Computed values

Task: estimate the DFT-PBEsol result for MnFe2Al3 (Cmmm, no. 65) (at 2 GPa).
Answer: a 4.006 Å, lattice parameter b 12.10 Å, lattice constant c 2.906 Å, crystallographic density Dx 5.836 g/cm3, mean distance to the closest neighbouring atom 2.451 Å and minimum distance from Mn to its nearest neighbors 2.474 Å

Q: What does DFT-PBEsol give for CeCuHf2N4 (Cmcm, no. 63) (+1.6% biaxial strain in the (001) plane)?
A: The a is 3.291 Å, the lattice parameter b is 10.92 Å, the lattice constant c is 10.90 Å, the crystallographic density Dx is 10.45 g/cm3, the mean distance to the closest neighbouring atom is 2.086 Å and the minimum distance from Hf to its nearest neighbors is 2.098 Å.

Task: estimate the AM05 result for V4Mo3Ru2 (P-3m1, no. 164) (at 4 GPa).
Answer: theoretical band gap 0.00 eV

Task: estimate the DFT (r2SCAN) result for Na2InGaSe4 (I-4).
Answer: theoretical minimum vertical band gap 2.147 eV

Task: estimate the PET-OMAD-S (machine-learned potential) result for BaIrRh2In4 (R-3m, no. 166) (remark: without LO-TO splitting).
Answer: highest optical phonon frequency at Γ 192 cm^-1

Task: estimate the DFT (r2SCAN) result for LaAgSbF (P4/nmm) (-3% uniaxial strain along [001]).
Answer: a 4.340 Å, lattice constant c 8.997 Å, crystallographic density Dx 7.596 g/cm3, mean distance to the closest neighbouring atom 2.732 Å, minimum distance from Ag to its nearest neighbors 2.845 Å and largest Ag–ligand distance in the first coordination shell 3.069 Å

Q: What does hybrid DFT (HSE06) give for Hf2FeSi (Pmmn, no. 59)?
A: The magnetic moment per atom is 0.48 μB/atom.

Q: What does DFT (r2SCAN) give for AlB2-type CrB2 (P6/mmm, no. 191)?
A: The second-order elastic constant C12 is 135.4 GPa, the second-order elastic constant C13 is 102.2 GPa, the second-order elastic constant C33 is 397.3 GPa, the second-order elastic constant C44 is 168.9 GPa, the largest on-site spin moment is 2.169 μ_B and the Poisson's ratio from the Hill-averaged bulk and shear moduli is 0.188.
In experiments on it, the C12 is 117.3 GPa (single crystal, 300 K, rectangular parallelepiped resonance), the C13 is 119.7 GPa (single crystal, 300 K, rectangular parallelepiped resonance), the C33 is 343.3 GPa (single crystal, 300 K, rectangular parallelepiped resonance), the C44 is 143.1 GPa (single crystal, 300 K, rectangular parallelepiped resonance), the ordered moment is 0.5 μB (hexagonal C32 (AlB2-type), single crystal, for Cr, neutron scattering) and the Poisson's ratio is 0.206 (single crystal, 300 K, rectangular parallelepiped resonance).

Q: What does DFT-PBEsol give for Ti3VWN5 (R3m, no. 160)?
A: The formation energy from the elements is -1.41 eV atom⁻¹.

Q: What does PBEsol+DMFT give for LaRuN2 (P3_121, no. 152) (on the lattice of LaFeN2)?
A: The long-time d-shell moment in the paramagnet (maximum over sites) is 0.191 μ_B, the largest unscreened (instantaneous) d-shell local moment is 1.605 μ_B and the effective mass enhancement is 1.136.

Task: estimate the DFT (r2SCAN) result for WCl6 (P-31m) (on the lattice of TcCl6).
Answer: theoretical band gap 1.53 eV

Task: estimate the DFT (r2SCAN) result for GaTaO4 (Cmmm, no. 65).
Answer: S-wave velocity of the polycrystalline material 3.714 km s⁻¹ and θD^el 556.3 K